Simulation summary

At the HSE06 hybrid DFT level, the (11-20) surface of In3Al2N2P3 (space group R3m) (7.6 Å film) (remark: doubtful: the run may have ended in a false, metastable or unconverged electronic or spin state) shows a calculated minimum vertical band gap of 1.568 eV.
At the HISS level, the (010) NaO2Cl surface (space group C2/c) (t_film = 12.9 Å) shows a calculated minimum vertical band gap of 5.264 eV.
At the LAK level, the (100) Cs2Te3 surface (space group Immm) (t_film = 8.8 Å) shows a calculated minimum vertical band gap of 0.906 eV.
According to HISS, the (100) ordered Mg0.4Zn0.6Se surface (space group I-4m2) (t_film = 6.1 Å) has a calculated minimum vertical band gap of 3.257 eV.
According to HSE12s, SnCs2Cl2I2 (space group I4/mmm) has a calculated minimum vertical band gap of 2.094 eV. Measurements on it find an optical gap of 2.62 eV.
According to sX-LDA, TlCl (thallium chloride) (space group Fm-3m) has a calculated minimum vertical band gap of 2.785 eV. When TlCl (Pm-3m) is measured, the smallest direct gap is 3.42 eV.
According to HSE06 hybrid DFT, a sheet of PbFAt (space group P4/nmm) (2-layer stack) has a calculated minimum vertical band gap of 2.511 eV.
At the HSE12 level, the (010) surface of Al3BNP3 (space group Cm) (8.7 Å film) shows a calculated minimum vertical band gap of 1.766 eV.
According to DFT-LDA, the (100) ordered Ga0.2Al0.8P0.2As0.8 surface (space group Imm2) (t_film = 6.0 Å) has a calculated minimum vertical band gap of 0.560 eV.
At the HSE06 hybrid DFT level, the (001) ordered Sn0.5Ge0.25Si0.25 surface (space group P2_1/m) (d_slab = 7.0 Å, hydrogen termination) shows a calculated minimum vertical band gap of 1.369 eV.
At the HSE06 hybrid DFT level, the (001) surface of GaAl4N5 (space group Immm) (7.2 Å film) shows a calculated minimum vertical band gap of 1.770 eV.
According to r2SCAN meta-GGA, the (100) surface of K2NaSbO4 (space group I-4) (6.1 Å film) has a calculated minimum vertical band gap of 3.494 eV.
According to DFT-LDA, the (110) surface of BiF3 (space group Cmcm) (13.7 Å film) has a calculated minimum vertical band gap of 4.671 eV.
At the N12 level, Sc2Bi2Sb2Te9 (space group Cm) shows a calculated minimum vertical band gap of 0.703 eV.
At the DFT-LDA level, YBr3 (space group R-3) shows a calculated minimum vertical band gap of 3.825 eV.
At the N12-SX level, the (010) ordered In0.25Al0.75P0.5As0.5 surface (space group Cm) (t_film = 4.0 Å) shows a calculated minimum vertical band gap of 2.901 eV.